First-principles data

- cubic CoTiAl (space group F-43m, No. 216): DFT (PBEsol) formation energy 0.43 eV/atom
- cubic ordered Al0.75In0.25N (space group P-43m, No. 215): DFT (PBE) lowest optical-branch frequency at the BZ center (negative for an imaginary mode) 192.1 cm-1
- monoclinic ordered Zr0.2Ti0.8N (space group C2/m, No. 12): DFT (r2SCAN) calculated band-gap energy 0.00 eV
- monoclinic zirconium tetraiodide (space group P2/c, No. 13), uniaxial strain ε = -1.2% along [100]: PBE+D3(BJ) cell volume per atom 39.5 A^3/atom
- monoclinic CuMgHBr2 (space group P2/m, No. 10): MACE-MPA-0 (machine-learned potential) formation energy -0.52 eV/atom
- CuCl (space group I41/amd): PBE+D3(BJ) cell volume per atom 20.3 A^3/atom; vs experiment: CuCl (P63mc): volume = 21.25 Å³/atom (diffraction)
- rhombohedral CoNi2Cu2 (space group R3m, No. 160), biaxially strained by -1.5% in the (0001) plane: DFT (PBEsol) cell volume per atom 10.5 A^3/atom
- rutile molybdenum dioxide (space group P42/mnm, No. 136): DFT (PBEsol) magnetic moment per atom 0.62 μB per atom
- monoclinic ordered Na0.5Li0.5C (space group C2/c, No. 15), biaxially strained by +0.75% in the (001) plane: MACE-MPA-0 (machine-learned potential) total energy per atom referenced to zero strain 0.460 meV per atom, mean in-plane normal stress in the tension-positive convention 0.670 GPa
- tetragonal Mn3Cu3ZnAl5 (space group P4mm, No. 99): DFT (PBEsol) unit-cell parameter a 2.775 Å, c-axis lattice parameter 19.80 Å, density ρ 6.053 g/cm^3, average nearest-neighbor distance 2.555 Å, shortest Mn nearest-neighbour distance 2.542 Å, maximum distance from Mn to its first-shell neighbors 2.775 Å
- monoclinic CoAu2Cu (space group C2/m, No. 12): EAM (force field) cell volume per atom 14.4 A^3/atom
- ScAlN2 (space group P3m1), -3% biaxial strain in the (0001) plane: DFT (r2SCAN) total energy per atom referenced to zero strain 19.08 meV per atom, mean in-plane normal stress in the tension-positive convention -8.650 GPa
- orthorhombic Gd3Pd2Ni11B2 (space group Cmmm, No. 65): PBE+U cell volume per atom 13.6 A^3/atom
- tetragonal Hf4CP4 (space group I4/mmm, No. 139): PBE+rVV10L (remark: doubtful: it includes the strain energy of another functional's geometry) formation energy -0.49 eV/atom
- orthorhombic HfZr4CN4 (space group Imm2, No. 44): PET-OMAD-S (machine-learned potential) (remark: without LO-TO splitting) maximum zone-center phonon frequency (no LO-TO splitting) 593 cm-1
- B2NSb (space group P-6m2): r2SCAN+rVV10 formation energy 1.60 eV/atom
- Fe2PdNi9 (space group Cmmm): MACE-MPA-0 (machine-learned potential) cell volume per atom 11.5 A^3/atom
- hexagonal Ta2NbC3 (space group P-6, No. 174): PET-OMat-S (machine-learned potential) bulk modulus 251 GPa
- orthorhombic TiNbSi2 (space group Cmmm, No. 65), biaxially strained by +1.2% in the (001) plane: PBE+SOC DOS within ~0.2 eV of EF 0.515 states/eV per atom
- tetragonal ordered Cs0.5K0.5F (space group P4/mmm, No. 123): r2SCAN+D3(BJ) cell volume per atom 23.4 A^3/atom
- rhombohedral ordered Ga0.5Al0.5Sb (space group R3m, No. 160), biaxially strained by +1% in the (0001) plane: PBE+D3 total energy per atom referenced to zero strain 2.034 meV per atom, mean in-plane normal stress in the tension-positive convention 1.090 GPa
- Al3PAs2 (space group P3m1): HSE03 calculated band-gap energy 1.92 eV
- K5LiS3 (space group P-62m): B3LYP calculated minimum direct energy gap 2.969 eV
- TiVP2 (space group Imm2), +2.4% biaxial strain in the (010) plane: SevenNet-0 (machine-learned potential) cell volume per atom 14.7 A^3/atom